Compound; Symmetry; System; Theory; Remark; Result; experiment
hexagonal tungsten carbide; #186; -; optB88-vdW; -; density of electronic states g(E) within roughly 0.2 eV on either side of the Fermi level 0.448 states/eV per atom; -
cubic AgPt3; #221; cell parameters taken from CuPt3; r²SCAN; -; density of electronic states g(E) within roughly 0.2 eV on either side of the Fermi level 0.794 states/eV per atom; -
monoclinic Cu3PS2Se2; #5; under +4.5% shear between [100] and [010]; PBEsol; -; wavenumber of the lowest-lying optical phonon at the Brillouin zone centre (negative if imaginary) 58.34 cm⁻¹; -
GaP; R-3m; -; PBEsol; -; "elastic stiffness coefficient c33 188.8 GPa; elastic stiffness coefficient c44 45.94 GPa; ν_H 0.225; H_V (empirical estimate) 7.950 GPa; polycrystalline longitudinal sound velocity 5.982 km s⁻¹; transverse elastic wave velocity in the polycrystal 3.565 km s⁻¹"; GaP (F-43m): Poisson's ratio = 0.31 (single crystal), Knoop hardness = 945 kgf/mm² (300 K), longitudinal speed of sound = 6.32 km/s (298 K), transverse speed of sound = 3.75 km/s
rhombohedral potassium hexafluoroarsenate; #148; -; PBEsol; -; volume per atom 14.3 Å³/atom; volume = 14.17 Å³/atom (291 K, diffraction)
TiW; Cmmm; -1% biaxial strain in the (001) plane; EAM (force field); -; "E_strain 4.076 meV/atom; avg. in-plane stress (+ = tension) -3.957 GPa"; -
hexagonal ordered InSe0.5S0.5; #187; +2% equibiaxial strain in (0001), other strain components zero; r2SCAN+D3(BJ); -; theoretical minimum direct energy gap 0.703 eV; -
trigonal Al8N5P3; #156; -; PET-OMat-S (machine-learned potential); -; "elastic stiffness coefficient c44 40.18 GPa; ν_H 0.308; H_V (empirical estimate) 8.151 GPa; polycrystalline longitudinal sound velocity 8.273 km s⁻¹; transverse elastic wave velocity in the polycrystal 4.355 km s⁻¹; elastic Debye temperature θ_D 604.2 K"; -
SnBrI; -; 2D sheet; r²SCAN; doubtful; ionization potential 6.14 eV; -
hexagonal cadmium selenide; -; -; Stillinger-Weber (force field); -; volume per atom 27.7 Å³/atom; volume = 28.05 Å³/atom (diffraction)
SrBiS2F; -; 2D sheet; LDA; doubtful: it includes the strain energy of another functional's geometry; E_f -1.91 eV/atom; -
hexagonal ordered Sn0.5Ge0.5; #186; uniaxial strain ∥ [11-20]: -1.6%; LDA; -; theoretical band gap 0.00 eV; -